Computed values

Al<sub>6</sub>PAs<sub>3</sub>Sb<sub>2</sub> (space group P-4m2) was studied in PET-OMat-S (machine-learned potential), where its formation energy per atom equals -0.36 eV/atom. Al<sub>3</sub>P<sub>2</sub>As (space group P3m1) was studied in DFT-HSE06, where its electron band mass equals 0.31 m_0. dinickel germanide (space group P6<sub>3</sub>/mmc) (+2% biaxial strain in the (0001) plane) was studied in DFT-r2SCAN, where its lowest Γ-point phonon frequency excluding acoustic modes (imaginary reported as negative) equals 78.61 cm⁻¹. Hg<sub>2</sub>SnPbAs<sub>4</sub> (space group I-42m) was studied in SevenNet-0 (machine-learned potential), where its V/N equals 31.2 Å³/atom. Ni<sub>6</sub>Au<sub>3</sub>ZnCu<sub>2</sub> (space group C2/m) was studied in PBEsol+DMFT, where its largest long-lived d-shell local moment in the paramagnetic state equals 0.308 μB, its largest unscreened (instantaneous) d-shell local moment equals 0.996 μB and its quasi-particle mass in units of the bare band mass equals 2.178. Within MACE-MPA-0+D3(BJ) (machine-learned potential), CO2 (space group R-3m) (at 1.5 GPa) (remark: without LO-TO splitting) is found to have a highest Γ-point phonon frequency of 2338 cm⁻¹. Measurements on CO2 (alpha-CO2 (cubic), Pa-3) find a highest zone-centre phonon of 2344 cm⁻¹ (film, 65 K, infrared transmission spectroscopy). Within DFT (LDA), TaNb<sub>3</sub>Mo<sub>4</sub> (space group Pmmm) (+0.8% uniaxial strain along [010]) is found to have a density of states within about 0.2 eV of the Fermi energy of 0.617 states/eV per atom. MgYIr<sub>4</sub> (space group F-43m) was studied in N12-SX, where its density of states within about 0.2 eV of the Fermi energy equals 0.619 states/eV per atom. Li<sub>2</sub>MgIr<sub>3</sub>Ni<sub>3</sub>Ga<sub>3</sub> (space group Imm2) was studied in DFT-PBEsol, where its longitudinal wave velocity of the polycrystalline aggregate equals 4.958 km s⁻¹, its isotropic aggregate V<sub>S</sub> equals 2.630 km s⁻¹ and its Debye temperature from elastic wave velocities equals 377.9 K. Within DFT-r2SCAN, Pt<sub>3</sub>Ni<sub>2</sub>In (space group P4/mmm) (on the lattice of Pt3Ni2Au) (remark: doubtful: the result may have an error that comes from the set-up or the analysis) is found to have a lowest Γ-point phonon frequency excluding acoustic modes (imaginary reported as negative) of -55.21 cm⁻¹. BaCd<sub>4</sub>La (space group F-43m) was studied in DFT-r2SCAN, where its density of states within about 0.2 eV of the Fermi energy equals 0.681 states/eV per atom, its direction-averaged Drude plasma frequency equals 3.890 eV and its mean ρ<sub>0</sub> × λ over crystal directions equals 17.47 10⁻¹⁶ Ω m². Within DFT-r2SCAN, B<sub>2</sub>PSb (space group R3m) (+4.5% biaxial strain in the (0001) plane) is found to have a strain perpendicular to the (0001) plane of -0.967 %. HgScAu<sub>2</sub>Si<sub>2</sub> (space group P-6m2) (+3% biaxial strain in the (0001) plane) was studied in DFT-HSE06, where its lowest Γ-point phonon frequency excluding acoustic modes (imaginary reported as negative) equals 54.36 cm⁻¹. Cu3Au-type Pt<sub>3</sub>Sn was studied in BEEF-vdW, where its formation energy per atom equals -0.38 eV/atom. In experiments on Pt3Sn (Pm-3m), the formation enthalpy is -0.52 eV per atom (give or take 0.022, at 298 K, by direct calorimetry). Ir<sub>5</sub>GaAl<sub>4</sub> (space group P4/mmm) was studied in PET-MAD-S 1.6 (machine-learned potential), where its bulk modulus B<sub>0</sub> equals 204 GPa. BaLaZn2Ga2 (space group P-3m1) was studied in DFT-PBEsol, where its formation energy per atom equals -0.46 eV/atom.